Calculated properties

MnAu2In (Pmmm) by PBEsol => formation energy from the elements -0.05 eV atom⁻¹
tetragonal Ta₅W₃ (P4/mmm, tetragonal), uniaxial strain ε = -0.8% along [001] by r2SCAN => a 3.258 Å, unit-cell edge length c 12.93 Å, density 17.63 g/cm³, mean nearest-neighbour distance 2.782 Å, shortest bond length from Ta to its first coordination sphere 2.770 Å, longest center-to-vertex distance in the Ta coordination polyhedron 3.308 Å
Hg3S2Se (P63mc), +2% biaxial strain in the (0001) plane by HSE06 => elastic strain energy 6.746 meV atom⁻¹, average in-plane stress (tensile positive) 1.864 GPa
W3Ti2Si2C7 (R3m) by PET-OMat-S (machine-learned potential) => modulus of rigidity (Hill average) 50.78 GPa, Hill Young's modulus EH 140.1 GPa, elastic stiffness c11 275.6 GPa, elastic stiffness c12 131.4 GPa, elastic stiffness c13 148.1 GPa, elastic stiffness c33 366.3 GPa
Hg3ZnTe4 (Amm2) by r2SCAN => average volume per atom 33.7 Å3/atom
tetragonal tantalum arsenide (TaAs) (I4₁md, tetragonal), uniaxial strain ε = +1% along [100] by HISS => elastic strain energy 1.257 meV atom⁻¹, uniaxial stress (tension positive) 2.332 GPa
hexagonal SrNiPdSi (P-6m2, hexagonal) by r2SCAN => average volume per atom 19.8 Å3/atom
hexagonal Sc₃RuCo₂Ga₃ (P-62m, hexagonal) by MS-B86bl (remark: doubtful) => maximum spin magnetic moment on a single atom 0.708 Bohr magnetons
hexagonal UReB₃ (P6₃/mmc, hexagonal), ε_biax = +3.6% in the (0001) plane by PBEsol => average volume per atom 11.8 Å3/atom; vs experimental value: unstrained UReB3 (P63/mmc): volume = 11.40 Å³/atom (diffraction)
orthorhombic bismuth niobate (BiNbO₄) (Cmc2₁, orthorhombic) by MACE-MPA-0+D3(BJ) (machine-learned potential) (remark: without LO-TO splitting) => highest Γ-point phonon frequency 826 cm^-1; vs experimental value: BiNbO4 (Pnna): highest zone-centre phonon = 894 cm⁻¹ (powder, Raman scattering at room temperature)
tetragonal TaIr₃Ga₂ (P4/mmm, tetragonal), under 5 GPa pressure by r2SCAN => average volume per atom 14.2 Å3/atom
Cu5SnSi (P4/mmm) by r2SCAN => average volume per atom 13.9 Å3/atom